Simulation summary

Y-Zn compound Y2Zn17 (R-3m, rhombohedral), [0001] axis strained uniaxially by +1.2%; PET-OMat-S (machine-learned potential); strain energy per atom 0.890 meV/atom; uniaxial normal stress (compression negative) 1.456 GPa
CaSnSe2Te, sheet; optB86b-vdW (remark: doubtful: it includes the strain energy of another functional's geometry); ΔHf -0.60 eV atom⁻¹
indium aluminum phosphide In3AlP4 (P-4m2, tetragonal); PBEsol; unit-cell parameter a 4.078 Å; lattice parameter c 11.53 Å; crystal density 4.289 g/cm3; average nearest-neighbour interatomic distance 2.480 Å
antifluorite K2SnCl6, +1.5% (001) biaxial strain; PBE (remark: without LO-TO splitting); highest Γ-point phonon frequency 295 cm⁻¹ [lab value: unstrained K2SnCl6 (Fm-3m): highest zone-centre phonon = 322 cm⁻¹ (powder, Raman spectroscopy)]
Nb2S3Se, two-dimensional (2D) nanosheet, in-plane strain: +4.8%, biaxial; PBEsol; average nearest-neighbour interatomic distance 2.513 Å; thickness excluding van der Waals radii 3.176 Å; distance from selenium to the closest atom in its first coordination shell 2.648 Å; maximum first-shell bond length around selenium 2.652 Å
lanthanum palladium germanide LaPd2Ge3 (P6/mmm, hexagonal); PET-OMat-S (machine-learned potential); atomic volume 19.4 A^3/atom
iron zinc oxide Fe5ZnO8 (F-43m, cubic), +1% [111] uniaxial strain, lateral dimensions fixed; MACE-MPA-0 (machine-learned potential) (remark: not the ground state); strain energy per atom 0.897 meV/atom; uniaxial normal stress (compression negative) 2.501 GPa
Ni-Cu-In compound NiCuIn (P3m1, trigonal); RPBE (remark: doubtful: it includes the strain energy of another functional's geometry); ΔHf 0.07 eV atom⁻¹
magnesium copper oxide MgCuO2 (Ama2, orthorhombic); PBE; ΔHf -1.48 eV atom⁻¹
c-ZrO2; GW (G₀W₀@PBE); calculated band gap 4.77 eV [lab value: band gap = 5.8 eV (cubic fluorite, indirect)]
rock-salt PbTe (Fm-3m, cubic); r²SCAN+rVV10; Poisson's ratio νH in the Hill approximation 0.252; speed of sound (longitudinal, polycrystalline) 3.148 km s⁻¹; aggregate shear-wave velocity VS 1.812 km s⁻¹; Debye temperature ΘD from the average sound velocity 184.4 K [lab value: Poisson's ratio = 0.26, longitudinal speed of sound = 2910 m/s (rock-salt, ultrasonic), transverse speed of sound = 1610 m/s, or 1.61 km/s (300 K, ultrasonic pulse-echo), Debye temperature = 135.2 K (rock-salt, from thermal expansion V(T) fit, powder X-ray diffraction)]
HfSiO4 (P2/c, monoclinic), at p = 8 GPa; PBE (remark: doubtful); mh* (harmonic average over directions) 1.948 m_e
cubic BaSnO3 (Pm-3m, cubic), +1% [111] uniaxial strain, lateral dimensions fixed; vdW-DF2; strain energy per atom 1.051 meV/atom; uniaxial normal stress (compression negative) 2.108 GPa
MoO3, sheet, +0.5% uniaxial strain in its plane, at right angles to a shortest lattice vector; PBE; in-plane transverse strain -0.067 %
Pb3ZnSe4 (P3m1); PBEsol; mh* (harmonic average over directions) 0.497 m_e
Ni-Ag-Sn compound Ni2AgSn (Fm-3m, cubic); PBEsol; ΔHf -0.10 eV atom⁻¹